Formula & Space group & Case & Theory & Remark & Result & experimental value \\
\hline
Sb4S3SeTe2 & - & sheet & PW91 & doubtful & ionization potential 5.06 eV & - \\
ordered CdS$_{0.5}$Se$_{0.5}$(100) & No. 31 & film thickness 6.2 Å & HSE06@PBE & - & computed VBM–CBM gap 2.81 eV & - \\
HfNbC$_{2}$ & No. 123 & - & MACE-MPA-0 (machine-learned potential) & - & volume 12.0 Å³ per atom & - \\
cotunnite (PbCl2) & Pnma & (010) surface, 4.5 Å film & r2SCAN meta-GGA & - & average distance from each atom to its closest neighbor 2.765 Å; film thickness (nucleus to nucleus) 2.983 Å; shortest interatomic distance 2.745 Å & - \\
Mn$_{3}$Ir & - & (0001) thin film, with a thickness of about 8 Å & r2SCAN meta-GGA & - & work function 5.07 eV & - \\
BaMn2As2 & I4/mmm & - & AM05 & not the ground state & net magnetic moment μ 0.79 μB per atom & - \\
NaInS$_{2}$ & No. 166 & - & DFT (PBEsol) & - & bulk modulus B 51 GPa & - \\
ordered Ga$_{0.4}$Al$_{0.6}$P(010) & No. 8 & film thickness 3.9 Å & r2SCAN meta-GGA & - & surface energy γ 0.79 J m-2 & - \\
MnPd$_{2}$ & No. 62 & neutral Pd vacancy (site 1 of 2), 24-site supercell, μ_Mn at the Mn-rich limit & PET-OMat-S (machine-learned potential) & - & ΔE$_{f}$ 1.18 eV & - \\
ordered MgSe$_{0.75}$Te$_{0.25}$(010) & No. 8 & film thickness 10.8 Å & DFT-LDA & - & ionization potential 6.21 eV & - \\
CeFeNiSi(001) & No. 63 & film thickness 6.0 Å & DFT (PBE) & doubtful & work function 3.76 eV & - \\
corundum vanadium(III) oxide & No. 167 & - & rev-vdW-DF2+U & doubtful & average DOS within approximately ±0.2 eV of the Fermi level 0.082 states/eV per atom; spin polarisation of the electronic states near the Fermi level 100 % & - \\
WGeSi & - & (110) thin film, with a thickness of about 9 Å & DFT (PBEsol) & - & average DOS within approximately ±0.2 eV of the Fermi level 0.621 states/eV per atom & - \\
Pt$_{3}$Hg & No. 221 & - & DFT (PBEsol) & - & heat of formation 0.04 eV per atom & - \\
RhCo2Pt3 & P4/mmm & (101) surface, 5.3 Å film & PET-OMat-S (machine-learned potential) & - & surface energy γ 1.85 J m-2 & - \\
rocksalt titanium nitride(110) & - & film thickness 8.9 Å & DFT (PBEsol) & - & work function 3.14 eV & TiN (Fm-3m): work function = 3.74 eV (approximate value) \\
B2 AuZn & Pm-3m & Ag substituting for Zn, 1 in 16 & DFT (PBE) & - & unit cell dimension a 3.195 Å; average distance from the impurity site to the 8 nearest atoms 2.859 Å; ΔV/V (per-atom volumes) 0.846 % & - \\
Ti$_{3}$CN$_{2}$(001) & No. 71 & film thickness 9.1 Å & PET-OMat-S (machine-learned potential) & - & surface energy γ 2.48 J m-2 & - \\
rocksalt cesium chloride(110) & No. 225 & film thickness 7.3 Å & HSE06 hybrid DFT & - & E$_{vac}$ − E$_{CBM}$ 1.18 eV & - \\
Sn$_{3}$Si$_{2}$Ge & No. 119 & - & PET-OMAD-S (machine-learned potential) & - & volume 27.2 Å³ per atom & - \\
Mo4GaSe8 & F-43m & - & DFT-LDA & - & net magnetic moment μ 0.00 μB per atom & - \\
sphalerite zinc selenide(110) & - & film thickness 12.0 Å & revPBE+D3(BJ) & doubtful: it includes the strain energy of another functional's geometry & surface energy γ 0.67 J m-2 & surface energy = 0.6 J/m² ((110) face, fracture energy, fracture experiments) \\
RuNi$_{3}$(001) & No. 59 & film thickness 8.6 Å & DFT (PBEsol) & - & average DOS within approximately ±0.2 eV of the Fermi level 2.083 states/eV per atom & - \\
zincblende Si$_{0.5}$Ge$_{0.5}$(110) & - & 7.9-Å-thick slab passivated with hydrogen & RPBE & - & computed VBM–CBM gap 1.34 eV & Si0.5Ge0.5 (alloy, amorphous): optical gap = 1.43 eV (film, hydrogenated a-Si,Ge:H, about 50 at.% Ge, magnetron sputtered, Tauc plot) \\
ordered Sn$_{0.5}$Si$_{0.5}$O$_{2}$ & No. 65 & - & r2SCAN meta-GGA & - & volume 9.9 Å³ per atom & - \\
WNbSi$_{4}$ & No. 12 & neutral W-on-Nb antisite defect, supercell size: 36 atoms & DFT (PBE) & - & average DOS within approximately ±0.4 eV of the Fermi level 0.262 states/eV per atom & - \\
boron phosphide & - & (110) thin film, thickness ≈ 10 Å, As substituted for the outermost P & DFT (PBE) & - & computed smallest direct gap 1.682 eV & - \\
Cr$_{2}$TiS$_{4}$(001) & No. 12 & film thickness 10.6 Å & AM05 & - & work function 4.66 eV & - \\
KCu$_{2}$VSe$_{4}$ & No. 40 & Co at the Cu position (site 2 of 2), doped with 12.5% cobalt & DFT (PBE) & - & unit cell dimension a 7.760 Å; cell parameter along the b axis 18.87 Å; unit-cell parameter c 5.608 Å; average distance from the impurity site to the 4 nearest atoms 2.347 Å; ΔV/V (per-atom volumes) -0.259 % & - \\
ordered AlP$_{0.25}$As$_{0.5}$Sb$_{0.25}$ & No. 160 & neutral Al-on-Sb antisite defect, 32-atom cell, chemical potentials of the pure elements & MACE-MPA-0 (machine-learned potential) & - & ΔE$_{f}$ 1.51 eV & - \\
SrZnPF & P4/nmm & - & DFT (PBE) & - & volume 18.6 Å³ per atom & volume = 18.31 Å³/atom (diffraction) \\
FeSi-type AlPt(001) & - & film thickness 7.3 Å & DFT (PBEsol) & - & surface energy γ 1.63 J m-2 & - \\